First-principles data

With GGA-PBE, we obtain for the (1 0 0) face of BaMg2Pb2 (P4/nmm) (4.9 Å film) a theoretical band gap Eg of 0.0 eV.
Calculations on Ni3AgAl4 (Cmmm) with MACE-MPA-0 (machine-learned potential) yield an average volume per atom of 13 Å3/atom.
Calculations on the (1 0 0) face of PbRuO4 (P-42_1m) (7.1 Å film) with MACE-MPA-0 (machine-learned potential) yield an E_surf of 0.3 J/m^2.
With rev-vdW-DF2, we obtain for the (0 0 1) face of LiAgF4 (P2_1/c) (12.1 Å film) an IP of 9.0 eV.
With PBEsol+D3, we obtain for an atomically thin sheet of Cd3Br4Cl2 (P-1) (2 layers) an EA of 4.2 eV.
Calculations on the (010) surface of Ga2Al3P4As (Cm) (5.8 Å film) with HSE06@PBE yield an IP of 5.9 eV.
With GGA-PBEsol, we obtain for the (11-20) face of GaBP2 (P3m1) (7.0 Å film) an average distance from each atom to its closest neighbor of 2.028 angstrom, a film thickness measured between the outermost atomic centers of 6.035 angstrom and a shortest interatomic distance d_min of 1.899 angstrom.
Calculations on an atomically thin sheet of MnPSe3 (C2/m) (2 layers) with rev-vdW-DF2 yield a magnetization M of 0.9 μ_B/atom.
Calculations on ordered MnS0.5Se0.5 (R-3m) with DFT-LDA yield a largest atomic spin magnetic moment of 4.344 μ_B.
With PET-OMat-S (machine-learned potential), we obtain for ordered W0.25Mo0.75 (Cmme) a lowest q = 0 optical phonon frequency ν_opt (minus sign if imaginary) of 52.05 cm⁻¹.
Calculations on rock-salt TiN with GGA-PBE yield an average volume per atom of 10 Å3/atom. As measured, it has a volume of 9.51 Å³/atom (diffraction).
Calculations on As substituting for Si (site 6 of 7) in Ge3Si7 (Cm) (1 in 21) with DFT-LDA yield an a of 12.79 angstrom, a b-axis lattice constant of 3.879 angstrom, a lattice parameter c of 9.426 angstrom, a mean distance between the dopant and its 4 nearest neighbours of 2.416 angstrom and a volumetric strain based on volume per atom of 0.083 %.
With GGA-PBEsol, we obtain for RhCo2Ni (Pmm2) a magnetization M of 1.2 μ_B/atom.
With DFT-LDA, we obtain for the (10-10) face of ZrN (P6_3/mmc) (8.2 Å film) an E_surf of 2.6 J/m^2.
Calculations on α-LiAlO2 with GGA-PBEsol yield an average volume per atom of 8 Å3/atom. In experiments on LiAlO2 (P41212), the volume is 10.52 Å³/atom (diffraction).
Calculations on a Bi-for-Te substitution (Bi_{Te}) (site 1 of 4) in ordered CdSe0.2Te0.8 (R3m) (1 in 16) with PET-OMat-S (machine-learned potential) yield a ΔE_sub of 1.7 eV.
With GGA-PBE, we obtain for neutral P on the Al site (P_{Al}) in ordered Ga0.5Al0.5P (P3m1) (36-atom cell, from the pure elements) a formation enthalpy of 2.9 eV.
With HSE06 hybrid DFT, we obtain for the (11-20) face of AlBN2 (P3m1) (7.1 Å film) a theoretical minimum direct band gap of 3.578 eV.
Calculations on Zn4CdSSe2Te2 (Cm) with GGA-PBE yield a density of 5.169 g/cm^3, an average distance from each atom to its closest neighbor of 2.495 angstrom, an a of 13.98 angstrom, a b-axis lattice constant of 4.206 angstrom, a lattice parameter c of 10.31 angstrom and a conventional unit cell angle β of 119.8 °.
With GGA-PBEsol, we obtain for the (1 1 0) face of B2 RuAl (8.5 Å film) (remark: doubtful: it includes the strain energy of another functional's geometry) an E_surf of 2.5 J/m^2.
Calculations on a neutral Si vacancy (V_{Si}) (site 5 of 9) in ordered Sn0.1Si0.9 (Cm) (30-atom cell) with r2SCAN meta-GGA (remark: doubtful: the moment doesn't fit the electron count, so bands are partly filled on this k-mesh) yield a total spin magnetic moment of the cell of 0.667 μ_B and a largest atomic spin magnetic moment of 0.088 μ_B.
With MEAM (force field), we obtain for the (10-10) face of hexagonal Laves phase CaMg2 (5.4 Å film) an E_surf of 0.7 J/m^2.
Calculations on the (0 1 0) face of In4P2AsSb (Cm) (6.6 Å film) with PET-OMAD-S (machine-learned potential) yield an E_surf of 0.6 J/m^2.
Calculations on the (0 1 0) face of PtNiSi2 (Pmc2_1) (17.4 Å film) with PBE+rVV10L (remark: doubtful: it includes the strain energy of another functional's geometry) yield an E_surf of 2.3 J/m^2.